Simulation summary

Compound, Space group, System, measured, Theory, Remark, Result
Ga dangling bond with two As and one O back-bond near the Al2O3/Ga-terminated GaAs(001) interface, -, "0.8 Å into the GaAs from interface 1, the upper cation-terminated (001) face of GaAs against Al2O3, total charge 0, reaction: Ga-H + HF → Ga-F + H2", -, r²SCAN + harmonic transition-state theory, "one path at one site in one model; the products have a lower arrangement; only H's modes are counted, with one too many at the saddle; no tunnelling; not checked against measurements", "kinetic isotope effect on the reverse rate constant, kH/kD, at 125 °C 0.9; kinetic isotope effect on the reverse rate constant, kH/kD, at 400 °C 1.1"
bimolecular gas-phase abstraction step H + PtCl2(CO)2 → PtCl(CO)2 + HCl, -, -, -, r²SCAN-D4//ωB97X-D3(BJ), the same calculation in ωB97M-V missed its lab check on transition metals' reaction enthalpies; strong spin-orbit coupling is left out, 298 K reaction enthalpy -102.5 kJ/mol
gaseous triphenylbismuth (BiPh3), -, "C atom (bonded to 2 C and Bi; one of 3 alike), isolated molecule", -, HSE06 ΔSCF on r²SCAN+rVV10 geometries, "its lab check passed, but lacked some of these elements", "C 1s ionization potential (IP, relative to vacuum, aligned to one experimental line) 289.31 eV; ΔEB(C 1s) relative to C bound to 4 H in CH4(g) -1.53 eV"
Ir(cod) adsorbed on Ir(111), -, "cod: 1,5-cyclooctadiene", -, rev-vdW-DF2, -, "q_Bader(ads) 0.29 e; work-function difference between the surface with and without the adsorbate, one adsorbate per 1.03 nm² -1.22 eV; top harmonic vibrational frequency of the adsorbed species 3017 1/cm"
gas-phase reaction HfCpF3 → HfCpF2 + F, -, -, -, a collision-limit estimate on ωB97M-V//PBE0-D3(BJ), not checked against measurements, "log10(k∞,max/s⁻¹) at 200 °C -53.2; log10(k∞,max/s⁻¹) at 300 °C -40.8; log10(k∞,max/s⁻¹) at 400 °C -32.0"
isolated neutral Ag–Os atom pair, -, "pair potential normalized to the Coulomb repulsion of the bare nuclei, lowest electronic state obtained", -, scalar-relativistic r²SCAN, not checked against measurements, φ(r = 0.4 Å) 0.0620; φ(r = 0.45 Å) 0.0482; φ(r = 0.5 Å) 0.0381; φ(r = 0.6 Å) 0.0249; φ(r = 0.7 Å) 0.0166; φ(r = 0.8 Å) 0.0110
decomposition of adsorbed CHNH to adsorbed CH and adsorbed NH on Al/Rh-terminated RhAl(110), -, -, -, r²SCAN+rVV10//rev-vdW-DF2, not checked against measurements, reaction energy for separately adsorbed reactants and products 0.16 eV
4H-SiC, P63mc, "B on C's site next to O on C's site, 4H polytype, charge 0, spin 1/2, on the hexagonal site of C and the quasi-cubic site of C, about Cs symmetry", -, HSE06, -, total net spin on boron atoms 0.01 electrons; total net spin on carbon atoms 0.19 electrons; total net spin on oxygen atoms 0.11 electrons; total net spin on silicon atoms 0.69 electrons
the reaction cyclo[CCCHCHCH]* → CHCHCHCC* on Si-terminated NbSi2(10-12), -, -, -, harmonic transition-state theory on rev-vdW-DF2, this method missed its lab check on barriers; the surface itself rearranges, log₁₀ of the forward rate constant kf (s⁻¹) at 200 °C -4.8; log₁₀ of the forward rate constant kf (s⁻¹) at 300 °C -1.5; log₁₀ of the forward rate constant kf (s⁻¹) at 400 °C 0.8
"TiCl4 adsorbed on hydroxylated MgO(111), with 13.1 bridging OH per nm²", -, "molecular adsorption, coverage 1.09 nm⁻²", -, ωB97M-V//r²SCAN+rVV10, not checked against measurements; a bond of the surface opens, "adsorption energy, defined as E(adsorbate/surface) − E(surface) − E(free adsorbate) -1.93 eV"
amorphous oxide of In and Ga in the atomic ratio 2:1, -, "O atom (bonded to 2 In and 1 Ga at 1.90 to 2.17 Å), sample 2, generated by quenching, no defect introduced", -, LAK on r²SCAN geometries, such values missed their lab check; a learned potential made the glass, ¹⁷O quadrupole coupling constant (C_Q) 2.09 MHz
gas-phase ion-pair formation e⁻ + Al(MeCp) → Al⁺ + MeCp⁻ + e⁻, -, -, -, CCSD(T)//ωB97X-D3(BJ), not checked against measurements, 0 K thermochemical limit for the reaction 8.25 eV
model 2 of the a-SiO2/a-InGaZnO4 interface with a nearby O vacancy and added F, -, 6.4 Å into the a-InGaZnO4 from interface 2, -, HSE06, one site in one model, "net spin moment of the cell at charge +1 0.00 μB; distance from the F atom to its nearest bonded neighbor, Zn, in the +1 charge state 2.064 Å; q_IAO(F), charge state +1 -0.55 e"
"Si(100)-(2×1) slab fully Cl-capped at the dimers, one Cl per dimer atom", -, "etch step (*Si)SiCl3 + Cl(g) → *Si• + SiCl4(g) (Cl• breaking the last Si-Si back bond; once the site has reacted with 2 Cl2; Ge in place of one of the site's Si neighbours), in-plane supercell area: 1.18 nm2", -, transition-state theory on HSE06-D3(BJ)//r²SCAN+rVV10 with a CCSD(T) cluster correction, this method missed its lab check on barriers; a lower path may exist; includes the strain of a crowded layer; semilocal DFT tends to lower or remove radicals' barriers, "common logarithm of the elementary-step rate constant in s⁻¹ at 25 °C, referenced to the adsorbed state 0.3; common logarithm of the elementary-step rate constant in s⁻¹ at 250 °C, referenced to the adsorbed state 5.5"
gaseous TiCl3(OSiH3), -, name: trichloro(siloxo)titanium, -, PBE0-D3(BJ)//ωB97X-D3(BJ), not checked against measurements; the ion is at best metastable, ionization energy (adiabatic) 10.66 eV
the gas-phase reaction ZnMe2(py) → ZnMe2 + pyridine, -, py: pyridine, -, a collision-limit estimate on CCSD(T)//PBE0-D3(BJ), not checked against measurements, "log10(k∞,max/s⁻¹) at 200 °C 12.8"
rhombohedral BaTiO3, R3m, -, BaTiO3 (P4mm): band gap = 3.2 eV, DD-PBE0 on r²SCAN+rVV10 geometries, -, calculated E_gap 3.9 eV
*CH3NHCH → *CH3NHC + *H on CoSi2(111) (Si-terminated), -, -, -, optB88-vdW//rev-vdW-DF2, the same calculation in rev-vdW-DF2 missed its lab check, "ETS − EIS, with the adsorbed reactant as initial state 0.97 eV"
OH-terminated amorphous HfO2 (6.7 OH nm⁻²), -, "reaction O-[C6H11]* + MoCl5 → O-MoCl4* + [C6H11]Cl at a full inhibitor layer of 3-hexyne (bound by hexyne + H* → C6H11*; 2.5 per nm²), less one molecule per cell,, 1.19 nm² periodic slab model", -, optB88-vdW//r²SCAN+rVV10, not checked against measurements; one patch of a glass that a learned potential made, "ΔETS (vs. separated reactants) 0.04 eV; barrier height measured from the adsorbed state 1.53 eV; reaction energy to the adsorbed products, relative to the separated reactants -1.48 eV; reaction energy from the separated reactants to the separated products -0.85 eV"
gas-phase reaction MoH2Cp2 → MoCp2 + H2, -, -, -, transition-state theory on r²SCAN-D4//ωB97M-V with Lindemann falloff, "the same calculation in ωB97M-V missed its lab check on main-group rates; a bond opens before this saddle, over an unknown barrier; the products need a change of spin", "log10 of the upper-bound rate coefficient in s⁻¹ (300 °C, 100 Pa N2 buffer gas) 0.7"
"InGaZnO4 (amorphous, low density, 5.53 g/cm³)", -, "O atom (bonded to 1 Ga and 2 Zn; to 2 Ga and 1 Zn without the defect; 3.55 Å from the defect) at interstitial H (charge -1; as a hydroxyl; nearest metals Zn at 2.3 Å, In at 2.6 Å, Zn at 2.9 Å, In at 2.9 Å and Ga at 2.9 Å)", -, r2SCAN, "such values missed their lab check; a learned potential made the glass; metals trap two of the electrons, and in HSE06 such forms are almost never as stable as charge +1", ¹⁷O quadrupole coupling constant (C_Q) -4.47 MHz; electric field gradient asymmetry parameter 0.72
a Si dangling bond (backed by two Si and one O) near the interface of Al2O3 on Si(001), -, "0.6 Å into the Si from interface 1, the upper (001) face of Si against Al2O3, total charge 0, reaction: Si• + HCl → Si-Cl + H", -, HISS, "one path at one site in one model; the released atom ends up bonded, not free; not checked against measurements", energy change from the isolated neutral dangling bond and gaseous HCl to the initial state 1.27 eV; energy of the separated products relative to the separated reactants 0.96 eV
interstitial O in amorphous Ga-Zn-O with an Ga/Zn atomic ratio of 2/1, -, "at a site where it rests at charge 0 as a peroxide ion, with O bonded to Ga at 1.89 Å, Zn at 2.10 Å, and O bonded to Ga at 1.95 Å, Zn at 2.16 Å, Zn at 2.22 Å", -, r2SCAN, "a learned potential made the glass; not checked against measurements, and a related check on crystals missed; the RPA puts such levels lower in energy; one site in one model; includes a lasting rearrangement of the glass", E_CBM - E(2-/0) 1.48 eV
β-Si3N4(0001) with 6.0 NH2/nm² and 6.0 NH/nm², -, "band of the symmetric N-H stretch of NH2 bonded to Mo (one mode per cell) at the reacting site after the step N-MoF5* + NH3 → N-MoF4(NH2)* + HF (earlier: MoF6 binds at N-H and loses F as HF; one surface proton had also moved), slab model with a cell area of 1.5 nm²", -, r²SCAN+rVV10, such values missed their lab check in r2SCAN+rVV10; the product may have lower forms, harmonic vibrational frequency 3495 1/cm; Morse estimate of the anharmonic vibrational wave number 3338 1/cm; vibrational wavenumber in the harmonic approximation with hydrogen exchanged for deuterium 2524 1/cm